Simulation summary

Calculations on Ba2ZrTiO6 (P4/mmm) with PBE yield a calculated smallest direct gap of 2.307 eV.
With r2SCAN+rVV10, we obtain for a two-dimensional crystal of MoWS2Te2 a calculated smallest direct gap of 1.647 eV.
Calculations on InGa7Se7S (P3m1, #156) (uniaxial strain ε = +1% along [11-20]) with PBE0@PBE yield a calculated smallest direct gap of 2.015 eV.
With r2SCAN, we obtain for a sheet of Bi2S3 (on the lattice of Bi2Se3) a calculated smallest direct gap of 1.584 eV.
Calculations on a two-dimensional crystal of WMoSe3Te with HSE06@PBE yield a calculated smallest direct gap of 1.730 eV.
Calculations on Ga2AlP3 (P3m1) (-2% uniaxial strain along [0001]) with PBE0@PBE yield a calculated smallest direct gap of 3.205 eV.
Calculations on KNbS3 (R3m, #160) (uniaxial strain ε = +0.75% along [0001]) with HSE06@PBE yield a calculated smallest direct gap of 2.519 eV.
Calculations on beta-InSe (P63/mmc) with PBE+D3(BJ) yield a calculated smallest direct gap of 0.396 eV. In experiments on it, the band gap is 1.34 eV (as the energy of the lowest free exciton, at 17 K, by optical absorption, on a single crystal).
With rev-vdW-DF2, we obtain for ferroelectric orthorhombic hafnium dioxide (uniaxial strain ε = -0.8% along [010]) a calculated smallest direct gap of 4.572 eV. When unstrained HfO2 (monoclinic, P21/c) is measured, the smallest direct gap is 5.61 eV (powder, 300 K, diffuse reflectance).
With RPBE, we obtain for BaSrHf2O6 (P4/mmm) (+1.6% biaxial strain in the (001) plane) a calculated smallest direct gap of 3.863 eV.
Calculations on Mg2Cd3Sn3O8 (C2, #5) with PBEsol yield a calculated smallest direct gap of 1.047 eV.
Calculations on a two-dimensional crystal of GeSb2STe3 with PBE yield a calculated smallest direct gap of 0.542 eV.
With GW (G₀W₀@PBE), we obtain for antifluorite Rb2O (Fm-3m) a calculated smallest direct gap of 3.400 eV.
Calculations on Pb3SSe2 (Immm, #71) with PBEsol yield a calculated smallest direct gap of 0.164 eV.
With PBEsol, we obtain for rock-salt PbSe (Fm-3m) (+1% biaxial strain in the (111) plane, other dimensions held) a calculated smallest direct gap of 0.236 eV. When unstrained PbSe (rocksalt, Fm-3m) is measured, the smallest direct gap is 0.29 eV (300 K, direct).
With WC, we obtain for YAl3InN5 (Imm2, #44) a calculated smallest direct gap of 1.472 eV.